Computed values

BEEF-vdW gives Al2 Ca1 Ga4 in I4/mmm a density of states within about 0.2 eV of the Fermi level of 0.425 states/eV per atom.
r²SCAN gives Ti2Pt2SnSi in R3m a calculated smallest direct gap of 1.302 eV.
r²SCAN predicts that Co2 Fe1 Si1 in Fm3̄m (+1.5% biaxial strain parallel to (001)) has a net moment of 1.50 μB/atom. In the lab, unstrained Co2 Fe1 Si1 (L2_1 Heusler, Fm-3m) shows a saturation moment per atom of 1.492 μB (5 K, SQUID magnetometry).
r²SCAN predicts that Ni2 Sn1 Y2 in Immm has a density of 6.928 g/cm³, a mean distance to the nearest neighbour of 2.664 Å, a lattice constant a of 4.260 Å, a lattice constant b of 5.599 Å, a lattice constant c of 8.317 Å and a mean distance from the Ni site to its 10 nearest neighbours of 2.871 Å.
PBEsol predicts that Fe1 Ni1 P1 in P6̄2m has a lowest optical phonon at the zone centre (negative if imaginary) of 117.8 cm⁻¹.
r²SCAN-L gives B2 Ga1 in P6/mmm a density of states within about 0.4 eV of the Fermi level of 0.170 states/eV per atom.
rigid-ion Morse (force field) predicts that Ge1 O6 Ti1 Zn2 in R3 has a transverse speed of sound in a polycrystal of 4.391 km/s and an elastic Debye temperature of 681.2 K.
PET-OMat-S (machine-learned potential) gives Al1 As3 Ga2 in P3m1 a volume of 23.7 Å³/atom.
DD-RSH-CAM predicts that ScInN2 in Pmmn (at 6 GPa) has a calculated smallest direct gap of 3.324 eV.
PBEsol+DMFT predicts that Cr1 N1 Y2 in R3̄m has a largest lasting moment of a d shell in the paramagnet of 4.732 μB and a largest instantaneous moment of a d shell of 4.766 μB.
OFR2 predicts that Br1 F3 K2 Pd1 in Amm2 has an energy of formation of -1.98 eV/atom.
BLYP gives Br3 In2 Na1 in Immm a transverse speed of sound in a polycrystal of 1.176 km/s and an elastic Debye temperature of 117.7 K.
HSE06 gives ordered K₂NaP₀.₅Sb₀.₅ in P6̄m2 a calculated band gap of 0.81 eV.
rSCAN predicts that H1 Rb3 Te1 in Pm3̄m (remark: doubtful: it includes the strain energy of another functional's geometry) has an energy of formation of -0.80 eV/atom.
rev-vdW-DF2 predicts that Hf3 S2 Se2 Te2 in P3m1 (-0.75% biaxial strain parallel to (0001)) has a density of states within about 0.2 eV of the Fermi level of 0.228 states/eV per atom.
HSE06+D3 predicts that Cd1 S3 Si1 in R3̄ (remark: without LO-TO splitting) has a top optical phonon of 472 cm-1.
r²SCAN gives In₂O₃ (diindium trioxide) in P6₃/mmc a volume of 13.4 Å³/atom. Measurements on In2O3 (R-3c) find a volume of 12.61 Å³/atom (diffraction).
SevenNet-l3i5 (machine-learned potential) predicts that Cr1 Pb3 Se1 Te3 in R3m has a lowest optical phonon at the zone centre (negative if imaginary) of 29.96 cm⁻¹.
r²SCAN predicts that ordered Ga₀.₅Al₀.₅P in R3m (+0.75% biaxial strain parallel to (0001)) (remark: without LO-TO splitting) has a top optical phonon of 436 cm-1.
optB88-vdW gives Ni2 Pb1 Sc2 in Immm a density of states within about 0.2 eV of the Fermi level of 0.645 states/eV per atom.
r²SCAN gives Ti2WNi in P4/mmm (remark: without LO-TO splitting) a top optical phonon of 303 cm-1.
HSE06 predicts that NbAl5 in R-3c has a calculated band gap of 0.00 eV.
CHGNet 0.3.0+D3(BJ) (machine-learned potential) gives SrV2O6 in C2/m a lowest optical phonon at the zone centre (negative if imaginary) of 41.57 cm⁻¹.
rVV10 gives Al4 Mg1 Sr1 in P6/mmm ([112̄0] axis strained uniaxially by -2%) a density of states within about 0.2 eV of the Fermi level of 0.494 states/eV per atom.
r²SCAN gives ordered In₀.₇₅Al₀.₂₅P₀.₇₅As₀.₂₅ in Amm2 a lowest optical phonon at the zone centre (negative if imaginary) of 53.98 cm⁻¹, a mean electronic relative permittivity of 9.319 and a long-wavelength refractive index (mean over directions) of 3.053.
LDA gives C15 TaV2 in Fd-3m (+1.6% biaxial strain in the (111) plane) a calculated band gap of 0.00 eV. When unstrained TaV2 (C-15, Fd-3m) is measured, the band gap is 0 eV (a metal, no gap).
GW (G0W0 from HSE06) predicts that Ca1 Na1 S2 Tl1 in C2/m has a calculated smallest direct gap of 3.490 eV.
LDA gives MgGeN₂ (magnesium germanium nitride) in I4̄2d a calculated band gap of 2.81 eV. Experiment gives MgGeN2 (Pna21) a band gap of 4.28 eV (film, optical transmittance).
r²SCAN gives Nb1 Ru3 Si2 in P4/mmm a volume of 13.4 Å³/atom.
PBEsol predicts that ordered NbAs₀.₂₅P₀.₇₅ in Pmm2 has an elastic Debye temperature of 525.1 K.
r²SCAN gives ordered Mn₂Ga₀.₅Al₀.₅ in Cmmm (-3.6% equibiaxial strain in (001), other strain components zero) a lowest optical phonon at the zone centre (negative if imaginary) of 219.0 cm⁻¹.
PBEsol predicts that Br2 Cl1 H1 Rb4 in P2/m has a volume of 35.7 Å³/atom.